Computed values

Eu2SeTe (#59); PET-OMat-S (machine-learned potential) (remark: without LO-TO splitting); maximum zone-center phonon frequency (no LO-TO splitting) 134 cm-1
Sc5GaN6 (#47); AM05 (remark: doubtful: it includes the strain energy of another functional's geometry); E_form -1.85 eV per atom
LaIn2AuO6 (#2); DFT-r2SCAN; static εr 14.5
Ta2NiAl3 (#194); DFT-HSE06; calculated energy band gap 0.00 eV
B2 CoGa (#221), +3% biaxial strain parallel to (111); DFT-r2SCAN; cell volume per atom 12.0 Å3/atom; vs expt.: unstrained CoGa (Pm-3m): volume = 11.92 Å³/atom (diffraction)
Au2AgZn (#123); DFT-PBEsol; cell volume per atom 16.0 Å3/atom
InFeF6 (P-1); PBEsol0; net magnetization 0.00 μB per atom
TiMoReS6 (#8), at a pressure of 3 GPa; HSE06+D3(BJ); average DOS within approximately ±0.2 eV of the Fermi level 0.121 states/eV per atom